Simulation summary

[r²SCAN-L] La4Se3S (space group Pm-3m): cell volume per atom = 28 Å^3/atom
[PBEsol] Ti6VMoC4 (space group R3m): cell volume per atom = 12 Å^3/atom
[LAK] hexagonal ordered Mg₀.₇₅Zn₀.₂₅O (space group P-6m2), 3 GPa: cell volume per atom = 11 Å^3/atom
[rigid-ion Morse (force field)] CaO (space group P63/mmc): cell volume per atom = 14 Å^3/atom [measured: CaO (Fm-3m): volume = 13.97 Å³/atom (293 K, diffraction)]
[HISS] β-Mg₂P₂O₇ (space group C2/m): cell volume per atom = 11 Å^3/atom [measured: volume = 10.69 Å³/atom (diffraction)]
[EAM (force field)] TaPd2Ni (space group P4/mmm), -1.2% biaxial strain in the (001) plane (remark: doubtful: it relaxed to a cell whose proportions differ from the given one's by over 8%): cell volume per atom = 15 Å^3/atom
[rVV10] NbVO5 (space group Pmn21): cell volume per atom = 13 Å^3/atom
[PBE0-1/3] rhombohedral In₄GaP₂Sb₃ (space group R3m): cell volume per atom = 29 Å^3/atom
[r²SCAN+D3(BJ)-ATM] cubic perovskite CsTaO₃: cell volume per atom = 14 Å^3/atom
[EAM (force field)] hexagonal Ti₂Al (space group P6₃/mmc): cell volume per atom = 18 Å^3/atom
[WC] MgSc2In (space group Pmmm): cell volume per atom = 22 Å^3/atom
[LDA] monoclinic ordered Cd₀.₇₅Zn₀.₂₅Te (space group Cm): cell volume per atom = 31 Å^3/atom
[HSE06] rhombohedral Mg₂SnGeSe₆ (space group R3): cell volume per atom = 23 Å^3/atom
[r2SCAN] hexagonal NaBrF₂ (space group P6₃/mmc): cell volume per atom = 18 Å^3/atom
[r2SCAN] cubic LiTaIrAl (space group F-43m), (001) in-plane biaxial strain of +3%: cell volume per atom = 15 Å^3/atom
[PBEsol] tetragonal TiS₂ (space group I4/m): cell volume per atom = 22 Å^3/atom [measured: TiS2 (C2/m): volume = 39.12 Å³/atom (diffraction)]
[optB86b-vdW] tetragonal Mo₅W (space group P4/mmm): cell volume per atom = 16 Å^3/atom
[AM05] hexagonal YPdP (space group P6₃/mmc): cell volume per atom = 18 Å^3/atom
[PET-OMAD-S (machine-learned potential)] rhombohedral K₄CdP₂ (space group R-3m): cell volume per atom = 35 Å^3/atom
[r2SCAN] tetragonal MoTi₈ (space group I4/mmm): cell volume per atom = 17 Å^3/atom
[r2SCAN] tetragonal PdAu₂In (space group P4/mmm): cell volume per atom = 17 Å^3/atom
[PBEsol] YScCu2Te4 (space group P2/m): cell volume per atom = 26 Å^3/atom
[LDA] tetragonal ordered AlAs₀.₄Sb₀.₆ (space group I-4m2): cell volume per atom = 26 Å^3/atom
[MACE-MPA-0 (machine-learned potential)] hexagonal Zr₂NS (space group P6₃/mmc): cell volume per atom = 15 Å^3/atom
[HSE06] hexagonal BaNiAs (space group P-6m2): cell volume per atom = 24 Å^3/atom
[PBEsol] tetragonal In₄LaCd (space group P4/mmm): cell volume per atom = 26 Å^3/atom
[HSE06] tetragonal CsNbO₃ (space group P4mm): cell volume per atom = 18 Å^3/atom [measured: CsNbO3 (P21/c): volume = 18.67 Å³/atom (diffraction)]
[r2SCAN] InGa2 (space group Fd-3m): cell volume per atom = 21 Å^3/atom
[MACE-MPA-0 (machine-learned potential)] monoclinic Tl₃InP₂Bi₂ (space group C2): cell volume per atom = 34 Å^3/atom
[HSE06] orthorhombic Y₂RuNiZn (space group Imm2): cell volume per atom = 19 Å^3/atom
[N12] monoclinic AuAg₄Sn (space group Pm): cell volume per atom = 18 Å^3/atom
[r2SCAN] rhombohedral Ga₃AlN₃As (space group R3m): cell volume per atom = 14 Å^3/atom